Calculated properties

With r2SCAN+rVV10, we obtain for the TlYS2 (0001) surface in R-3m, No. 166 an IE (semilocal DFT) of 4.05 eV and an electron affinity χ from a semilocal functional of 2.32 eV.
As measured, PbTiO3 (P4mm) has a volume of 12.62 Å³/atom (298 K, diffraction). Calculations on macedonite (PbTiO3) with DFT-r2SCAN yield a mean atomic volume of 13 Å³/atom.
Calculations on GaZrTe in P4/nmm, No. 129 with r2SCAN+rVV10 yield a ΔEf of -0.8 eV/atom.
Calculations on GaN: GaN with 1 C and 1 O added, and 1 N removed, in charge state +2, structure 0c1b67 with DFT-r2SCAN yield a total energy change from the initial state of -4.99 eV.